{"compound": "Hf₂GaAs₃", "space_group": "P-4m2, no. 115", "method": "r²SCAN", "theoretical Eg^SOC [eV]": 0.00}
{"compound": "Sr₂Pd₂Bi", "space_group": "Immm, no. 71", "method": "r²SCAN+rVV10", "theoretical Eg^SOC [eV]": 0.00}
{"compound": "Ba₅Au₂Zn₅", "space_group": "C2/m, no. 12", "method": "r²SCAN", "theoretical Eg^SOC [eV]": 0.00}
{"compound": "Ba3SbO", "space_group": "Cmcm", "method": "HSE06", "theoretical Eg^SOC [eV]": 0.00}
{"compound": "Zr₃RhPt₂Al₃", "space_group": "P-62m, no. 189", "method": "r²SCAN", "theoretical Eg^SOC [eV]": 0.00}
{"compound": "IrPt₃Sn₄", "space_group": "P2/m, no. 10", "method": "r²SCAN", "theoretical Eg^SOC [eV]": 0.00}
{"compound": "TaNbWMo", "space_group": "F-43m, no. 216", "method": "r²SCAN", "theoretical Eg^SOC [eV]": 0.00}
{"compound": "Sr₂Pt₃ZnSb₄", "space_group": "P-4m2, no. 115", "method": "HSE06", "theoretical Eg^SOC [eV]": 0.00}
{"compound": "HfTi₂Rh", "space_group": "P4/mmm, no. 123", "method": "r²SCAN", "theoretical Eg^SOC [eV]": 0.00}
{"compound": "Sn₆SeS₅", "space_group": "C2/m, no. 12", "method": "r²SCAN+rVV10", "theoretical Eg^SOC [eV]": 0.15}
{"compound": "YCm₄N₅", "space_group": "I4/m, no. 87", "method": "r²SCAN", "theoretical Eg^SOC [eV]": 0.00}
{"compound": "hafnium nitride (HfN)", "space_group": "P6₃/mmc, no. 194", "method": "r²SCAN", "theoretical Eg^SOC [eV]": 0.00, "expt.": "HfN (Fm-3m): band gap = 0 eV (a metal, no gap)"}
{"compound": "La₄IrNSe₂", "space_group": "P2/m, no. 10", "method": "r²SCAN+rVV10", "theoretical Eg^SOC [eV]": 0.00}
{"compound": "TaNi₁₅Ge₄", "space_group": "P4/mmm, no. 123", "method": "r²SCAN", "theoretical Eg^SOC [eV]": 0.00}
{"compound": "Sr₂Ni₃PtSb₄", "space_group": "P-4m2, no. 115", "method": "r²SCAN", "theoretical Eg^SOC [eV]": 0.00}
{"compound": "La₅ZnPb₃", "space_group": "P6₃/mcm, no. 193", "method": "r²SCAN", "theoretical Eg^SOC [eV]": 0.00}
{"compound": "Co₅IrAl₆", "space_group": "Cmmm, no. 65", "method": "r²SCAN", "theoretical Eg^SOC [eV]": 0.00}
{"compound": "IrPt4Cu3", "space_group": "I4/mmm", "method": "r²SCAN", "theoretical Eg^SOC [eV]": 0.00}
{"compound": "Sn7Te10", "space_group": "R-3m", "method": "HSE06", "theoretical Eg^SOC [eV]": 0.00}
{"compound": "Mg3Pt3Zn2", "space_group": "Immm", "method": "r²SCAN", "theoretical Eg^SOC [eV]": 0.00}
{"compound": "Na₉LaSi₄S₁₂", "space_group": "C2, no. 5", "method": "HSE06", "theoretical Eg^SOC [eV]": 3.48}
{"compound": "Ba₄MgTa₁₀O₃₀", "space_group": "Imm2, no. 44", "method": "HSE06", "theoretical Eg^SOC [eV]": 4.06}
{"compound": "Ta₆RhIr₅", "space_group": "Immm, no. 71", "method": "r²SCAN", "theoretical Eg^SOC [eV]": 0.00}
{"compound": "BiV5O10", "space_group": "P1", "method": "HSE06", "theoretical Eg^SOC [eV]": 0.94}
{"compound": "Ag₂Au", "space_group": "Immm, no. 71", "method": "r²SCAN", "theoretical Eg^SOC [eV]": 0.00}
{"compound": "rock-salt cadmium telluride", "space_group": "Fm-3m, no. 225", "method": "HSE06", "theoretical Eg^SOC [eV]": 0.00, "expt.": "CdTe (F-43m): band gap = 1.4 eV (p-type electrode)"}
{"compound": "HfZrSnC", "space_group": "P-3m1", "method": "r²SCAN", "theoretical Eg^SOC [eV]": 0.00}
{"compound": "La₁₂Co₅Bi", "space_group": "Immm, no. 71", "method": "r²SCAN", "theoretical Eg^SOC [eV]": 0.00}
{"compound": "Ba₃SrY₂Sb₂O₁₂", "space_group": "R3, no. 146", "method": "HSE06", "theoretical Eg^SOC [eV]": 5.72}
{"compound": "Sc4Au3Sn", "space_group": "R-3m", "method": "r²SCAN", "theoretical Eg^SOC [eV]": 0.00}
{"compound": "Sr₂MgCu₃Sn₄", "space_group": "P-4m2, no. 115", "method": "r²SCAN", "theoretical Eg^SOC [eV]": 0.00}
{"compound": "NbV₂MoTe₈", "space_group": "Pmm2, no. 25", "method": "r²SCAN+rVV10", "theoretical Eg^SOC [eV]": 0.00}